DFT results

Crystal; Symmetry; Case; Method; Remark; Result; experimental value
Ca4CuZn; P4/mmm; -; HSE06 hybrid DFT; -; calculated Eg 0.00 eV; -
Al5P3Bi2; R3m; on the lattice of Al5P3Sb2; DFT (PBEsol); -; lowest zone-centre optic mode frequency (negative when imaginary) 21.30 cm^-1; -
Ti-Cu compound Ti3Cu2; I4/mmm; -; mBEEF; -; average volume per atom 14.6 Å3/atom; -
Co-Ir compound CoIr5; P4/mmm; -; r2SCAN+rVV10; -; "density of states within about 0.2 eV of the Fermi energy 0.972 states/eV per atom; spin polarisation of the electronic states near the Fermi level -7.35 %; highest spin moment of any atom 1.858 μ_B"; -
alpha-AuO2F6; -; at 4 GPa; rVV10; -; highest spin moment of any atom 0.317 μ_B; -
LaTiRh2Zn; I-4m2; -; HSE06 hybrid DFT; -; density of states within about 0.2 eV of the Fermi energy 0.493 states/eV per atom; -
Ag4S3O3; P1; -; r2SCAN meta-GGA; doubtful: the gap is so narrow that the bands may be inverted; orientationally averaged effective hole mass (harmonic average) 1.785 m_0; -
ordered Si0.5Ge0.5; P6_3/mmc; -; MS2; -; average volume per atom 17.5 Å3/atom; -
La-Rh-In compound LaRh2In3; P6/mmm; -; r2SCAN meta-GGA; -; "density of states within about 0.4 eV of the Fermi energy 0.696 states/eV per atom; Γ-point frequency of the computational cell's topmost phonon branch 241.4 cm^-1"; -
KZrF5; Immm; -1% biaxial strain in the (001) plane; DD-r2SCANH; -; calculated Eg 12.81 eV; -
Pb3SeTe2; Immm; +2% biaxial strain in the (001) plane, other dimensions held; r2SCAN meta-GGA; -; "strain energy Es 8.313 meV/atom; mean in-plane stress σ∥ (positive = tensile) 1.916 GPa"; -
lithium uranium oxide Li2UO4; I4/mmm; -; HSE06 hybrid DFT; -; average volume per atom 13.8 Å3/atom; Li2UO4 (Pnma): volume 11.73 Å³/atom (diffraction)
cubic BP; -; -2% uniaxial strain along [110]; B1WC; -; calculated direct gap Eg,dir 4.083 eV; BP (F-43m): smallest direct gap 4.25 eV (film, photo- and electroreflectance)
Sr3Ga2SnSi; Imm2; +0.75% shear strain between [001] and [100]; DFT (PBEsol); -; "density of states within about 0.2 eV of the Fermi energy 0.310 states/eV per atom; strain energy Es 0.137 meV/atom; shear stress component 0.211 GPa"; -
yttrium bismuth oxide Y6BiO12; R-3; -4.5% biaxial strain in the (11-20) plane; r2SCAN meta-GGA; -; "density of states within about 0.4 eV of the Fermi energy 0.481 states/eV per atom; strain energy Es 46.35 meV/atom; mean in-plane stress σ∥ (positive = tensile) -12.32 GPa"; -
YAgS2; C2/m; -; HSE06 hybrid DFT; -; average volume per atom 23.6 Å3/atom; -